First-principles data

r2SCAN predicts that Lu₂S₂Te in P3̄m1, no. 164 has a volume of 25 Å³/atom.

r2SCAN gives ZrTi₂O in Imma, no. 74 (remark: doubtful: the cells may differ in a second way, such as a distortion that only some of them made, so their differences needn't come from the stated change) a volume of 15 Å³/atom. In the lab, ZrTi2O (Cmmm) shows a volume of 15.04 Å³/atom (diffraction).

AM05 gives Pb₂HfTiSe₆ in P1̄, no. 2 (remark: doubtful: it includes the strain energy of another functional's geometry) an energy of mixing from PbHfSe3 and PbTiSe3 in the P-1 structure of 7.258 meV/atom.

PBEsol gives Ti2Bi5O12 in C2/m a formation energy of -1.8 eV/atom.

optB86b-vdW gives LaTaSi in P4/nmm, no. 129 a volume of 23 Å³/atom.

PBEsol gives MnPtO4 in I41md (remark: not the ground state) a formation energy of -1.1 eV/atom.

HSE06 gives PdZn2 in Fm-3m a theoretical band gap of 0.0 eV.

PET-OMat-S (machine-learned potential) predicts that rock-salt SrS in Fm-3m has a mean lattice thermal conductivity at 300 K of 10.88 W/(m K) and a mean lattice thermal conductivity at 300 K with a single isotope of each element of 10.95 W/(m K).

HSE06+D3(BJ) predicts that indium(II) sulfide in R3̄m, no. 166 has a theoretical band gap of 1.7 eV. When InS (Pnnm) is measured, the band gap is 1.9 eV (single crystal, 300 K, optical measurements).

r2SCAN predicts that NaMgBi in R-3m has a hole mass (harmonic mean over directions) of 0.159 m_e.

PET-OMAD-S (machine-learned potential) predicts that Ta₄WMoRu₂ in Amm2, no. 38 has a volume of 16 Å³/atom.

LDA predicts that Ba₂SrY₄O₉ in R3, no. 146 (remark: doubtful: it includes the strain energy of another functional's geometry) has an energy of mixing from Sr3Y4O9 and Ba3Y4O9 in the R3 structure of 11.83 meV/atom.